Computed values

At the r2SCAN level, the cesium sodium magnesium hydride CsNaMg2H6 (space group No. 225) shows a volume of 13 Å3/atom.
At the DFT code (PBEsol) level, WS2: monolayer WS2 with 3 W removed, structure 7bc212 shows an E − E_start of -1.25 eV.
According to RPBE, Mg2Pt2GeSi (100) (space group No. 11) has a ΔE_H (RPBE) of -0.10 eV, a *CH3 adsorption energy ΔE from RPBE of 0.91 eV and a RPBE adsorption energy of H relative to that of CH3 of -1.01 eV.
According to r2SCAN, the (40-1) surface of Lu2Hf (space group C2/m) has a surface energy of 1.3 J/m2.
At the r2SCAN level, the barium copper telluride BaCu2Te2 (space group No. 62) shows a formation enthalpy of -0.9 eV/atom.
According to r2SCAN, the zirconium gallium silicide Zr5Ga2Si (space group No. 63) has a formation enthalpy of -0.7 eV/atom.
At the r2SCAN+rVV10 level, GdOBr (space group No. 166) shows a magnetization M of 0.0 μ_B/atom.
According to VASP (PBEsol with hybrid band edges), cubic GaN, doped with 10^16.2 cm⁻³ Mg and 10^19 cm⁻³ In, grown at 1400 °C with anion share 1 has an E_A − E_V of 0.127 eV.
According to r2SCAN+rVV10, defect chalcopyrite CdAl2Se4 has a calculated minimum direct band gap of 2.68 eV. As measured, it has a band gap of 3.08 eV (13 K, optical energy gap).
According to r2SCAN, the lead cadmium fluoride Pb2CdF6 (space group No. 15) has a volume of 16 Å3/atom.
At the r2SCAN+rVV10 level, the (10-13) face of barium silver antimonide BaAgSb (space group No. 194) (remark: perhaps lowered by a distortion) shows a surface energy of 0.8 J/m2.
At the r2SCAN level, the (111) face of Li2MgPb intermetallic (space group No. 225) shows a surface energy of 0.6 J/m2.
At the r2SCAN level, the barium nickel silicide Ba2NiSi3 (space group No. 189) shows a density of 4.62 g/cm3, an E_hull (compound itself excluded from the hull) of 66 meV atom⁻¹, an atomisation energy per atom of 4.27 eV/atom and a density of states at the Fermi level of 0.25 per eV per atom.
At the r2SCAN+rVV10 level, the chromium titanium oxide CrTiO5 (space group No. 15) shows a magnetization M of 0.0 μ_B/atom.
According to r2SCAN, Ca3NdNi4 intermetallic (space group No. 166) (remark: 4f moments left out; the magnetic order is undecided) has a magnetization M of 0.0 μ_B/atom.
According to PBE, KIr2GaSi (space group I4mm) has a formation enthalpy of -0.4 eV/atom.
According to our DFT code (PBEsol), SiO2: α-quartz with 1 Al, 1 C and 3 H added, and 2 Si removed, in charge state −1, structure b78c40 has an E − E_start of -0.33 eV.
According to VASP (PBE, rigid bands), the H/Ge2/Br film stretched by 2% and carrying 2.5E13 electrons/cm² has a Stark shift ΔE_g of -67 meV, a V_gate of 2.76 V and a t_CET of 1.89 nm.
According to VASP (PBEsol with hybrid band edges), GaSb, doped with 10^16.5 cm⁻³ Be, grown at 700 °C with anion share 1 has a log₁₀(p/cm⁻³) of 18.00, a log₁₀ of the solubility C_sol in cm⁻³ of 20.13 and a chemical potential excess over saturation of -1.12 eV.
According to VASP (PBEsol with hybrid band edges), SnS doped to 10^19.43 atoms/cm³ with sodium and to 10^19.4 atoms/cm³ with lead (grown at 200 °C, anion share 1) (remark: an upper limit) has a log10 of the number of compensating elementary charges per cm³ of 12.
According to our DFT code (PBEsol), GaAs: GaAs with 1 As, 1 Zn and 1 H added, and 2 Ga removed, in charge state −2, structure 855c45 has an E − E_start of -3.25 eV.
At the r2SCAN level, the calcium neodymium tin carbide CaNd2SnC (space group No. 123) shows a formation enthalpy of -0.6 eV/atom.
According to r2SCAN, the nickel iron telluride Ni2FeTe2 (space group No. 11) has a magnetization M of 0.0 μ_B/atom.
According to VASP (LDA), Si:P (60 nm, 4×10²⁰ cm⁻³) on Si:B (1×10¹⁸ cm⁻³) annealed for 0.001 s at 1250 °C with 0.8× interstitials has an electrical sheet resistance of 83.6 Ω/sq and an active dopant concentration at zero depth of 35.4 10¹⁹ cm⁻³.
According to our DFT code (r2SCAN), GaAs incorporating 50% GaP and 10^19.24 magnesium atoms per cm³, grown at 1000 °C with anion share 0.8 under a hydrogen pressure of 10^−2 bar and subsequently heat-treated at 500 °C has a log₁₀(p/cm⁻³) of 19.24, an E_A − E_V of 0.0300 eV and a chemical potential excess over saturation of -0.228 eV.
At the r2SCAN+rVV10 level, hexagonal Ti6Sn5 (remark: the magnetic order is undecided) shows a maximum local moment m_max of 0.38 μ_B, a μ_0M_s of 0.00 T, a spin polarization ratio at the Fermi energy (absolute value) of 0.0 % and an energy by which FM order is favored over the best competing order of -1 meV per magnetic atom.
According to r2SCAN+rVV10, the lithium strontium aluminum sulfide Li3SrAlS4 (space group No. 11) has a formation enthalpy of -1.6 eV/atom.
According to HSE06, ThSi2PoO8 (space group No. 119) has a calculated E_gap of 5.4 eV.
According to r2SCAN, the (100) face of thulium nickel germanide TmNiGe3 (space group No. 65) (spin polarization neglected) has an electron work function of 4.3 eV.
According to r2SCAN, the (211) face of Mg2Ga intermetallic (space group No. 140) has a surface energy of 0.7 J/m2.
According to r2SCAN, Pr2Co2Si2I (space group No. 11) has a density of 6.28 g/cm3, an E_hull (compound itself excluded from the hull) of 9 meV atom⁻¹ and a density of states at the Fermi level of 0.24 per eV per atom.
At the PBE level, the (210) surface of IrBe (space group Pm-3m) shows an electron work function of 4.8 eV.